First-principles data

At the HSE06+D3 level, delafossite copper(I) chromite (remark: in its own antiferromagnetic order) shows a net magnetic moment μ of 0.0 μB/atom.
According to GGA-PBE, Ba2YCu3O7 (yttrium barium cuprate) [Pmmm, #47] has a net magnetic moment μ of 0.0 μB/atom.
At the optB86b-vdW level, EuCdGeS4 [Ama2] (remark: in its own antiferromagnetic order) shows a net magnetic moment μ of 0.0 μB/atom.
At the GGA-PBEsol level, Mn3B4 [Immm, #71] shows a net magnetic moment μ of 0.3 μB/atom.
According to optB88-vdW, Fe4O5 [Cmcm] (remark: in its own antiferromagnetic order) has a net magnetic moment μ of 0.0 μB/atom.
At the vdW-DF3-opt2 level, cubic antiperovskite MgNi3C shows a net magnetic moment μ of 0.0 μB/atom.
At the r²SCAN+D3 level, V5Si3 [I4/mcm] shows a net magnetic moment μ of 0.0 μB/atom.
According to revPBE, C40 vanadium disilicide has a net magnetic moment μ of 0.0 μB/atom.
According to revPBE+D3, WCl4 (tungsten(IV) chloride) [C2/m, #12] has a net magnetic moment μ of 0.0 μB/atom.
At the LDA level, GdB6 (gadolinium hexaboride) [Pm-3m, #221] (remark: in its own antiferromagnetic order) shows a net magnetic moment μ of 0.0 μB/atom.
At the optB88-vdW level, C15 TmPt2 (remark: 4f moments left out) shows a net magnetic moment μ of 0.0 μB/atom.
At the rev-vdW-DF2 level, TlAgSe2 [P-31m] shows a net magnetic moment μ of 0.0 μB/atom.
According to LDA, BaFeF4 [Cmc21, #36] (remark: in its own antiferromagnetic order) has a net magnetic moment μ of 0.0 μB/atom.
At the rVV10 level, fluorite TbO2 [Fm-3m] (remark: for a trivalent lanthanide; 4f moments left out) shows a net magnetic moment μ of 0.3 μB/atom.
According to LAK, HfAu2 [I4/mmm, #139] has a net magnetic moment μ of 0.1 μB/atom.
At the LDA level, spinel iron thiochromite shows a net magnetic moment μ of 0.3 μB/atom. In the lab, it shows a saturation moment per atom of 0.214 μB (spinel).
According to PBE0, CrP4 (chromium tetraphosphide) [C2/c, #15] (remark: in its own antiferromagnetic order) has a net magnetic moment μ of 0.0 μB/atom.
According to r²SCAN+rVV10, CuHg(SeO3)2 [P21/c, #14] (remark: in its own antiferromagnetic order) has a net magnetic moment μ of 0.0 μB/atom.
According to LDA, Heusler Co2VGa has a net magnetic moment μ of 0.5 μB/atom. In experiments on it, the saturation moment per atom is 0.4825 μB (L2_1 cubic full Heusler, 0 K, vibrating sample magnetometry).
According to r²SCANh, LiFePO4 [Pnma] (remark: in its own antiferromagnetic order) has a net magnetic moment μ of 0.0 μB/atom. Measurements on LiFePO4 (Pnma) find a saturation moment per atom of 0.6286 μB (orthorhombic olivine, single crystal, in a saturating field, 5 K, pulsed-field magnetization).
According to SCAN, bcc elemental tantalum has a net magnetic moment μ of 0.0 μB/atom.
At the rVV10 level, filled skutterudite PrFe4P12 (remark: 4f moments left out) shows a net magnetic moment μ of 0.0 μB/atom.
According to RPBE, Fe2As [P4/nmm] (remark: in its own antiferromagnetic order) has a net magnetic moment μ of 0.0 μB/atom.
At the GGA-PBEsol level, Nd3Te4 [I-43d, #220] (remark: 4f moments left out) shows a net magnetic moment μ of 0.0 μB/atom.
At the RPBE level, TiCoSn [F-43m] shows a net magnetic moment μ of 0.3 μB/atom. Experiment gives it a saturation moment per atom of 0.119 μB (C1_b half-Heusler).
At the PBE+D3 level, CeNiC2 [Amm2, #38] (remark: in its own antiferromagnetic order) shows a net magnetic moment μ of 0.0 μB/atom.
According to r²SCANh, Ir (iridium) has a net magnetic moment μ of 0.0 μB/atom.
According to PBE+D3, cubic perovskite potassium trifluoromanganate (remark: in its own antiferromagnetic order) has a net magnetic moment μ of 0.0 μB/atom.
According to BEEF-vdW, C14 Laves phase HfMn2 (remark: in its own antiferromagnetic order) has a net magnetic moment μ of 0.0 μB/atom.
At the BEEF-vdW level, C15 ScNi2 shows a net magnetic moment μ of 0.0 μB/atom.
According to optB86b-vdW, TiRh [P4/mmm, #123] has a net magnetic moment μ of 0.0 μB/atom.
At the PBE0 level, 1T-iron diiodide (remark: in its own antiferromagnetic order) shows a net magnetic moment μ of 0.0 μB/atom.